* Zn2SSe (space group P3m1): HSE06@PBE calculated lowest direct band-gap energy E_dir 2.483 eV
* Sr2ZrTiO6 (space group Fm-3m), -2% (111) biaxial strain: DFT (PBEsol) calculated lowest direct band-gap energy E_dir 2.403 eV
* Pb2SSe (space group R-3m), uniaxially strained by -1.5% along [1-100]: HSE06 hybrid DFT calculated lowest direct band-gap energy E_dir 0.930 eV; vs measured: unstrained PbS0.5Se0.5 (alloy, Fm-3m): band gap 0.33 eV (300 K)
* PbSiCl6 (space group P312), +1.5% shear strain between [11-20] and [0001]: r2SCAN meta-GGA calculated lowest direct band-gap energy E_dir 4.058 eV
* MgZn2PAs (space group P3m1), at the lattice parameters of MgCd2PAs: DFT (PBE) (remark: doubtful: the gap is so narrow that the bands may be crossed or inverted) calculated lowest direct band-gap energy E_dir 0.317 eV
* KNaI2 (space group R-3m), under biaxial strain of +3% in the (0001) plane, other dimensions fixed: r2SCAN meta-GGA calculated lowest direct band-gap energy E_dir 4.266 eV
* KMgP (space group P4/nmm): r²SCAN0 calculated lowest direct band-gap energy E_dir 3.679 eV
* zinc blende aluminium phosphide: GW (G₀W₀@PBE) calculated lowest direct band-gap energy E_dir 4.231 eV; vs measured: smallest direct gap 3.62 eV